The (100) face of Ca₂CuFeO₃Se in P4/nmm (film 9.5 angstroms in thickness) was studied in GGA-PBEsol, where its electronic density of states near the Fermi level (within about 0.2 eV) equals 0.269 states/eV per atom, its spin polarization near EF equals -53.26 % and its maximum local spin moment equals 3.519 Bohr magnetons.
Within LDA, a Cs_Rb center in cubic Rb₂PdI₆ (site fraction 1/8) is found to have a substitutional energy of -0.4 eV.
The (110) face of Pb₃Sn₃SeTe₅ in P2/m (film 7.7 angstroms in thickness) was studied in MS2 (remark: doubtful: it includes the strain energy of another functional's geometry), where its E_surf equals 0.4 J m-2.
Within HSE06, MgTb in Pm-3m (remark: doubtful: the cells may be in different spin or electronic states, so their differences needn't come from the stated change) is found to have an electronic density of states near the Fermi level (within about 0.4 eV) of 1.782 states/eV per atom, a spin polarization near EF of -67.54 % and a maximum local spin moment of 6.534 Bohr magnetons. Experiment gives MgTb (Pm-3m) an ordered moment of 7.34 μB (for Tb, 4.2 K, neutron diffraction).
OsTlO3 in R-3 was studied in SevenNet-l3i5 (machine-learned potential), where its GH equals 12.87 GPa, its aggregate Young's modulus Y (VRH) equals 33.99 GPa, its C11 equals 108.9 GPa, its C12 equals 70.09 GPa, its C13 equals 13.32 GPa and its C33 equals 15.93 GPa.
A V_P× center (site 1 of 5) in In₂Al₆P₅As₃ in P3m1 (48-atom supercell) was studied in HSE06 (remark: doubtful), where its total spin magnetic moment of the cell equals 1 Bohr magnetons.
Within r²SCAN, the (010) face of Pb₂FeBiO₆ in C2/m (film 5.7 angstroms in thickness) (remark: not the ground state) is found to have a conduction band minimum below the vacuum level of 4.2 eV.
The (110) face of MgSc₄Al₅ in P4/mmm (film 6.7 angstroms in thickness) was studied in r²SCAN, where its E_surf equals 1.2 J m-2.
NiHg4 in Im-3m was studied in r²SCAN, where its electronic density of states near the Fermi level (within about 0.4 eV) equals 0.271 states/eV per atom.
Within optPBE-vdW, Si substituting for Ge in Ca5GaGe2 in I4/mcm (1 in 8) (remark: doubtful: it includes the strain energy of another functional's geometry) is found to have a substitutional energy of 0.4 eV.
Within HSE06, the (101) face of tetragonal CaCl₂ (film 13.9 angstroms in thickness) is found to have a theoretical smallest direct gap of 6.361 eV. Experimentally, bulk CaCl2 (Pnnm) has a band gap of 10.5 eV (single crystal, XPS and quantum yield).
Within r²SCAN, the (100) surface of Sr2CuFeO3S in P4/nmm (9.6 Å film) is found to have a WF of 3.3 eV.
A Ta_Co× center (next to 2 Co, 2 Ir, 6 Ru and 2 Ta) in TaRu₃IrCo₃ in P4̄m2 (32 atoms per supercell, pure elements as reference) was studied in r²SCAN+rVV10, where its formation enthalpy equals -0.6 eV.
Sc₃Ru₃BP₂ in P6̄2m was studied in SevenNet-0 (machine-learned potential) (remark: without LO-TO splitting), where its ω_max(Γ) equals 429 cm-1.
Within GGA-PBEsol, Ga substituting for Ti in Mg2TiO4 in P4122 (1 in 4) is found to have a total spin magnetic moment of the cell of 0.994 Bohr magnetons and a maximum local spin moment of 0.164 Bohr magnetons.
Within OFR2, HfZrAsP in P6₃mc is found to have an electronic density of states near the Fermi level (within about 0.4 eV) of 0.283 states/eV per atom.
Within HISS, a 2D slab of Ca₂CdI₆ in C2/m (1 monolayer) is found to have an ionization potential (IP) of 7.6 eV.
A Cuᵢ× center in BaRuSbO₆ in P312 (27 atoms per supercell, pure elements as reference) was studied in WC (remark: doubtful: it includes the strain energy of another functional's geometry), where its formation enthalpy equals -0.1 eV.
Fe₅Rh₃ in Im3̄m was studied in r²SCAN, where its magnetization M equals 2.3 μB/atom.
A Sn_Bi center (next to 4 Au and 6 Sb) in In₃Au₄Sb₃Bi₂ in Cm (site fraction 1/6) was studied in GGA-PBEsol, where its substitutional energy equals -0.1 eV.
The (100) face of Na₄InBr₅ in I4/m (film 9.6 angstroms in thickness) was studied in HSE06, where its ionization potential (IP) equals 5.4 eV.
An As_Te center in Cu₂CdGeSe₂Te₂ in Fmm2 (site fraction 1/8) was studied in MACE-MPA-0 (machine-learned potential), where its substitutional energy equals 0.5 eV.
A Cl_O center (next to 1 Cu and 2 Mo) in CuMoO₄-III (x_Cl = 12.5%) was studied in HISS (remark: not the ground state), where its theoretical highest occupied to lowest unoccupied eigenvalue gap equals 1.594 eV, its total spin magnetic moment of the cell equals 1 Bohr magnetons and its maximum local spin moment equals 0.786 Bohr magnetons.
An Au_Cu center in Ca₄Cu in Pm3̄m (site fraction 1/8) was studied in r²SCAN+SOC, where its substitutional energy equals -1.8 eV.